Computed values

trigonal Mg3Hg3S4Se2 in #156, cell parameters taken from Cd3Hg3S4Se2 by DFT-r2SCAN (remark: without LO-TO splitting) => highest zone-center phonon frequency 357 cm-1
Ba2AgAuSb2 in Pc, +0.5% uniaxial strain along [100] by DFT-PBEsol (remark: without LO-TO splitting) => highest zone-center phonon frequency 167 cm-1
monoclinic ordered Cd0.25Hg0.75O in #6, (010)-plane biaxial strain: +1% by HSE06+D3(BJ) (remark: without LO-TO splitting) => highest zone-center phonon frequency 611 cm-1
ceria (CeO2) in #225, (111)-plane biaxial strain: +0.5% by optPBE-vdW (remark: without LO-TO splitting) => highest zone-center phonon frequency 417 cm-1; vs experiment: unstrained CeO2 (fluorite, Fm-3m): highest zone-centre phonon = 465 cm⁻¹
rhombohedral Ga4NP2Sb in #160, cell parameters taken from Ga4NP2As by DFT-PBEsol (remark: without LO-TO splitting) => highest zone-center phonon frequency 639 cm-1
IrPt3Rh4 in R-3m, at 4.5 GPa by DFT-PBEsol (remark: without LO-TO splitting) => highest zone-center phonon frequency 245 cm-1
tetragonal CaSnS2 in #123 by PET-OMat-S (machine-learned potential) (remark: without LO-TO splitting) => highest zone-center phonon frequency 197 cm-1
tetragonal ordered In0.25Al0.75P0.5Sb0.5 in #115, cell parameters taken from InGa3P2Sb2 by DFT-HSE06 (remark: without LO-TO splitting) => highest zone-center phonon frequency 398 cm-1
rhombohedral YbOCl (ytterbium oxychloride) in #166, P = 2 GPa by rVV10 (remark: without LO-TO splitting) => highest zone-center phonon frequency 443 cm-1
rhombohedral TcAgF6 in #148 by DFT-r2SCAN (remark: without LO-TO splitting) => highest zone-center phonon frequency 619 cm-1
tetragonal Co3Cu in #139 by DFT-PBEsol (remark: without LO-TO splitting) => highest zone-center phonon frequency 273 cm-1
NaLiCdO2 in C2/m, +2.25% biaxial strain in the (001) plane by DFT-HSE06 (remark: without LO-TO splitting) => highest zone-center phonon frequency 550 cm-1